Simulation summary

Task: estimate the HSE06@PBE result for GeSi₃O₈ (Immm) (+2.25% (001) biaxial strain, out-of-plane dimension fixed).
Answer: calculated min. direct gap 5.252 eV

Q: What does DFT (LDA) give for GaN (gallium mononitride) (P6₃/mmc) (at a pressure of 1.5 GPa)?
A: The calculated min. direct gap is 1.907 eV.
When GaN (P63mc) at ambient pressure is measured, the band gap is 3.4 eV (bulk).

Q: What does HSE06@PBE give for an ultrathin sheet of PtSSe (in the SnSSe lattice)?
A: The calculated min. direct gap is 1.998 eV.

Q: What does PBE+D3(BJ) give for Mo₃WSe₈ (Imm2) ((010)-plane biaxial strain: +1.6%)?
A: The calculated min. direct gap is 1.254 eV.

Q: What does hybrid DFT (HSE06) give for ZnMgAsCl (P3m1) (at a pressure of 1.5 GPa)?
A: The calculated min. direct gap is 0.561 eV.

Q: What does HSE06@PBE give for zincblende aluminum monophosphide ((110)-plane biaxial strain: -1%)?
A: The calculated min. direct gap is 4.026 eV.
When unstrained AlP (zincblende, F-43m) is measured, the smallest direct gap is 3.62 eV (300 K, excitonic gap, photoluminescence).

Q: What does DFT-PBEsol give for Ti₂HfBa₃O₉ (Cm) ((001)-plane biaxial strain: -2.25%)?
A: The calculated min. direct gap is 2.171 eV.

Q: What does HSE06@PBE give for diopside (CaMgSi2O6) (C2/c) (+2% biaxial strain in the (001) plane, other dimensions held)?
A: The calculated min. direct gap is 6.956 eV.

Q: What does HSE06@PBE give for HfO₂ (hafnium(IV) oxide) (C2/m)?
A: The calculated min. direct gap is 7.150 eV.
Experiment gives HfO2 (phase not stated) a smallest direct gap of 5.9 eV.

Q: What does DFT-PBE give for BaSrTi₂O₆ (BST 50/50) (P4/mmm) ((001)-plane biaxial strain: -1.5%)?
A: The calculated min. direct gap is 1.812 eV.
Experiment gives BaSrTi2O6 (alloy, Pm-3m) a smallest direct gap of 3.96 eV (film, optical transmittance).

Q: What does GW (G0W0@PBE) give for ZnTeO₄ (F-43m)?
A: The calculated min. direct gap is 3.903 eV.

Task: estimate the DFT (r2SCAN) result for Hf₂PbSiO₈ (P3m1) (in the PbGe₂SiO₈ lattice).
Answer: calculated min. direct gap 1.087 eV

Q: What does HSE06@PBE give for PtRbCsI₆ (F-43m) (-2.4% (111) biaxial strain, out-of-plane dimension fixed)?
A: The calculated min. direct gap is 1.086 eV.

Q: What does rSCAN give for GaInSSe (R3m)?
A: The calculated min. direct gap is 0.931 eV.

Q: What does DFT-PBE give for SiC₂ (silicon dicarbide) (P-3m1) ((0001)-plane biaxial strain: +0.5%)?
A: The calculated min. direct gap is 2.159 eV.

Q: What does HSE06@PBE give for Nb₂Li₁₆N₈O (R-3)?
A: The calculated min. direct gap is 4.634 eV.

Q: What does HSE06@PBE give for BiLiCs₂Cl₆ (P4/mmm)?
A: The calculated min. direct gap is 2.205 eV.

Task: estimate the DFT (LDA) result for HfZrO₄ (hafnium zirconate) (Pc) (ε_[001] = +1%, uniaxial).
Answer: calculated min. direct gap 3.973 eV

Task: estimate the DFT (r2SCAN) result for Cd2TiSnO6 (R3) (+2% biaxial strain in the (0001) plane, other dimensions held).
Answer: calculated min. direct gap 2.687 eV

Q: What does GLLB-SC give for Hf3ZrO8 (P-42m) (-3% uniaxial strain along [001])?
A: The calculated min. direct gap is 7.214 eV.

Task: estimate the WC result for SnGe₅N₈ (F-43m) (ε_[001] = +1.6%, uniaxial).
Answer: calculated min. direct gap 1.235 eV

Q: What does GW (G0W0@PBEsol) give for AlB₃N₄ (P-6m2)?
A: The calculated min. direct gap is 4.399 eV.

Task: estimate the DFT-PBEsol result for AlInMgO₄ (R3m) (at a pressure of 3 GPa).
Answer: calculated min. direct gap 2.897 eV

Q: What does MS2 give for Ge₂SnTiO₆ (P4/mmm)?
A: The calculated min. direct gap is 2.063 eV.